{"formula": "monoclinic Al3PAs2", "sg": "Cm, No. 8", "xc": "PBE", "remark": "doubtful", "hole mass (harmonic mean over directions) [m_e]": 0.300}
{"formula": "monoclinic Hf5N5SO", "sg": "Cm, No. 8", "xc": "PBE", "formation energy [eV per atom]": -1.82}
{"formula": "wurtzite ZnTe", "sg": "P63mc", "xc": "HSE06@PBE", "computed band gap [eV]": 2.27, "measured": "ZnTe (P63mc): band gap = 2.3 eV (nanostructure, micro-photoluminescence of single nanowires at room temperature)"}
{"formula": "orthorhombic Ta2NbWMo2", "sg": "Cmm2, No. 35", "case": "Sn dopant on a Nb site (SnNb), 1 in 4", "xc": "r2SCAN+D3(BJ)-ATM", "remark": "doubtful: it includes the strain energy of another functional's geometry", "substitution energy [eV]": 0.69}